Computed values

crystal  space group  case  functional  remark  result  lab value
MgCdZn2S4  P3m1  40% unlike-species pairs, P3m1 ordering  WC  doubtful: it includes the strain energy of another functional's geometry  energy relative to the P3m1 order with 20% unlike pairs 3.362 meV/atom  -
Mg4SeTe3  P-4m2  -  MACE-MPA-0 (machine-learned potential)  -  bulk modulus 39 GPa  -
SnPtS4  C2/m  -  optB88-vdW  -  mean electron mass 0.42 m_e  -
Ni3Pd  R-3m  -  EAM (force field)  -  lowest optical phonon at the zone centre (negative if imaginary) 72.79 cm⁻¹  -
KAg3Se2  C2/m  +1.5% biaxial strain parallel to (010)  PET-OMAD-S (machine-learned potential)  -  volume 24 Å³/atom  unstrained KAg3Se2 (C2/m): volume 23.98 Å³/atom (diffraction)
BaPO3  P21/c  ε_[100] = -1.5%, uniaxial  GGA-PBE  -  volume 18 Å³/atom  -
AuCuSn2  Imm2  -1% uniaxial strain along [010]  GGA-PBEsol  -  longest distance from Cu to its first shell of neighbours 2.834 Å; mean transverse strain 0.286 %  -
Pd6MnO8  Fm-3m  constrained to the Ni6MnO8 lattice  GGA-PBE  -  net moment 0.2 μB/atom  -
CoPtCu  I4mm  -  GGA-PBE  -  density 13.48 g/cm³; mean distance to the nearest neighbour 2.567 Å; lattice constant a 2.706 Å; lattice constant c 10.68 Å; mean distance from the Cu site to its 12 nearest neighbours 2.648 Å  -
hexagonal GaTe  -  -  PBE+D3(BJ)  -  energy of formation -0.3 eV/atom  GaTe (C2/m): formation enthalpy -78 kJ/mol (298 K, calorimetry)
GeSiO4  P63  -  LDA+U  -  volume 15 Å³/atom  -
Zr2Se3S3  -  atomically thin sheet  GGA-PBE  -  mean distance to the nearest neighbour 2.453 Å; height between the outermost atoms 6.104 Å; lattice constant a 3.713 Å; lattice constant b 5.361 Å; mean distance from the Zr site to its 8 nearest neighbours 2.727 Å  -
PtCuAl  Imm2  -  PET-OMat-S (machine-learned potential)  without LO-TO splitting  top optical phonon 273 cm-1  -
MgPb4Se3Te2  Cm  +1.5% [100]/[010] shear strain  HSE06@PBE  -  calculated smallest direct gap 1.289 eV  -
Ba2InTaO6  P4/mmm  -1% biaxial strain in the (110) plane  GGA-PBEsol  -  strain normal to the (110) plane 0.693 %  -
Ti7CN6  R-3m  -  GGA-PBE  -  density of states within about 0.4 eV of the Fermi level 0.403 states/eV per atom  -
TaNbAsP  Imm2  -  GGA-PBEsol  -  density of states within about 0.2 eV of the Fermi level 0.163 states/eV per atom; mean Fermi velocity 3.508 10⁵ m/s  -
Ta2MoN3  P3  -  MACE-MPA-0 (machine-learned potential)  -  energy of formation -0.8 eV/atom  -
CoTiO2Br2  -  sheet, +2% uniaxial strain in its plane, at right angles to a shortest lattice vector, other dimensions held  GGA-PBEsol  doubtful  work function 5.8 eV  -
hexagonal CdS  -  -  GGA-PBE  -  elastic constant C13 37.84 GPa; elastic constant C33 86.01 GPa; elastic constant C44 14.88 GPa; Poisson's ratio (Hill average) 0.356; longitudinal speed of sound in a polycrystal 4.091 km/s; transverse speed of sound in a polycrystal 1.936 km/s  C13 46.2 GPa (hexagonal, single crystal, constant electric field), C33 93.8 GPa (hexagonal, single crystal, constant electric field), C44 14.3 GPa (wurtzite, single crystal, isothermal, static bending and torsion), Poisson's ratio 0.38, longitudinal speed of sound 4.47 km/s, transverse speed of sound 1.84 km/s (wurtzite)
KNbO3  Pm-3m  +2.4% uniaxial strain along [111]  GGA-PBEsol  -  lowest optical phonon at the zone centre (negative if imaginary) -210.2 cm⁻¹; mean electronic relative permittivity 6.535; long-wavelength refractive index (mean over directions) 2.556; birefringence (extraordinary less ordinary index) 0.014  unstrained KNbO3 (Amm2): refractive index 2.2912 (single crystal, at 600 nm); unstrained KNbO3 (Pm-3m): electronic permittivity 4.69; unstrained KNbO3 (orthorhombic, Amm2): size of the birefringence 0.1789 (single crystal, at 532 nm)
W2Ta2Se3Te5  P3m1  -  r²SCAN  doubtful  density of states within about 0.4 eV of the Fermi level 0.402 states/eV per atom  -
wurtzite BP  P63mc  at 10 GPa  GFN1-xTB (tight binding)  without LO-TO splitting  top optical phonon 837 cm-1  BP (zinc blende, F-43m) at ambient pressure: highest zone-centre phonon 794 cm⁻¹ (300 K, Raman scattering)
HfS2  P63mc  -  HSE06@PBE  -  calculated smallest direct gap 2.951 eV  -